Computed values

Task: estimate the rev-vdW-DF2 result for barium manganese arsenide (I4/mmm).
Answer: formation energy per atom -0.68 eV/atom

Q: What does HSE06 with spin-orbit coupling give for Sr$_{2}$SnSe$_{5}$ (P2$_{1}$2$_{1}$2) (lattice parameters and atomic positions from r2SCAN+rVV10)?
A: The theoretical minimum direct band gap is 1.78 eV.

Q: What does PET-OMat (a learned potential that was trained on PBE), at its own relaxed structure and not DFT's give for CsCl-type TiFe?
A: The mean atomic volume is 12.9 Å^3/atom.
In the lab, it shows a volume of 13.18 Å³/atom (diffraction).

Q: What does B3LYP give for orthorhombic iron ditelluride?
A: The unit cell dimension a is 5.351 angstrom, the unit cell dimension b is 6.423 angstrom and the cell length c is 3.991 angstrom.
Measurements on it find a = 5.26 Å (ε, oP6, on the paper's own axes).

Q: What does optB88-vdW give for β-HfB$_{2}$O$_{5}$?
A: The mean atomic volume is 8.6 Å^3/atom.

Task: estimate the revPBE+D3 result for AuGa2 (Fm-3m).
Answer: formation energy per atom -0.18 eV/atom

Task: estimate the revPBE+D3 result for C15 LaRu$_{2}$.
Answer: mean atomic volume 18.2 Å^3/atom
Experimentally, it has a volume of 19.49 Å³/atom (diffraction).

Q: What does DFT-LDA give for alpha-titanium silicocarbide?
A: The mean atomic volume is 11.5 Å^3/atom.
As measured, it has a volume of 11.96 Å³/atom (diffraction).

Task: estimate the RPA result for D023 zirconium trialuminide (I4/mmm) (r²SCAN-relaxed geometry) (remark: from hcp Zr).
Answer: formation energy per atom -0.52 eV/atom
Measurements on ZrAl3 (I4/mmm) find a formation enthalpy of -206 kJ/mol (at 298 K, by solution calorimetry).

Q: What does PBE0 give for rhombohedral antimony?
A: The Debye temperature T$_{D}$ is 213 K.
Measurements on Sb (R-3m) find a Debye temperature of 200 K (0 to 300 K, approximate value).

Q: What does HSE give for wurtzite-stannite copper cadmium germanium sulfide?
A: The unit cell dimension a is 7.740 angstrom, the unit cell dimension b is 6.588 angstrom and the cell length c is 6.323 angstrom.
In experiments on Cu2CdGeS4 (Pmn21), a = 7.705 Å (powder X-ray diffraction, on the paper's own axes).

Task: estimate the r²SCAN result for CuSe3Br (Pmna).
Answer: cohesive energy (E$_{c}$) 2.75 eV/atom

Q: What does vdW-DF3-opt2 give for orthorhombic samarium chromite (remark: 4f moments left out)?
A: The site-resolved spin magnetic moment of Cr is 2.21 μB.

Q: What does r2SCAN+D3 give for NiSO$_{4}$·H$_{2}$O (C2/c) (remark: in its own antiferromagnetic order)?
A: The magnetic moment is 0.00 Bohr magnetons per atom.

Q: What does r2SCANh give for Cr3C2 (Pnma)?
A: The site-resolved spin magnetic moment of Cr is 2.22 μB and the site-resolved spin magnetic moment of C is 0.17 μB.

Task: estimate the r2SCAN with independent particles and HSE06's gap, at long wavelengths result for SrGa2S4 (Fddd) (on the r2SCAN structure).
Answer: optical refractive index 2.20 and linear birefringence 0.130

Q: What does r2SCAN+rVV10 give for NiSO4 (Cmcm) (remark: in its own antiferromagnetic order)?
A: The magnetic moment is 0.00 Bohr magnetons per atom.

Q: What does r2SCANh give for Cu2MgSiS4 (Pmn21)?
A: The theoretical energy gap is 2.97 eV.
Experimentally, it has a band gap of 3.2 eV (orthorhombic).

Task: estimate the G0W0@r2SCAN result for cubic perovskite cesium calcium chloride (Pm$\bar{3}$m) (lattice parameters and atomic positions from r2SCAN+rVV10).
Answer: theoretical minimum direct band gap 8.75 eV

Q: What does GGA-PBEsol give for cadmium telluromolybdate (P$\bar{4}$2$_{1}$m)?
A: The unit cell dimension a is 5.265 angstrom and the cell length c is 9.003 angstrom.
When it is measured, a = 5.284, c = 9.059 Å (diffraction).

Q: What does vdW-DF2 give for sodium bromate (P2$_{1}$3)?
A: The unit cell dimension a is 6.795 angstrom.
In the lab, it shows a = 6.703 Å (cubic).

Q: What does r²SCAN give for wurtz-stannite AgCd$_{2}$GaS$_{4}$?
A: The unit cell dimension a is 8.177 angstrom, the unit cell dimension b is 6.923 angstrom and the cell length c is 6.629 angstrom.
Experimentally, AgCd2GaS4 (Pmn21) has a = 8.139, b = 6.939, c = 6.601 Å (293 K, diffraction, on the paper's own axes).

Task: estimate the BEEF-vdW result for V$_{5}$Ge$_{3}$ (I4/mcm).
Answer: unit cell dimension a 9.589 angstrom and cell length c 4.842 angstrom
Measurements on it find a = 9.55, c = 4.83 Å (W5Si3 type).

Q: What does SCAN give for cubic diamond (carbon)?
A: The mean atomic volume is 5.6 Å^3/atom.
Experiment gives it a volume of 5.67 Å³/atom (diffraction).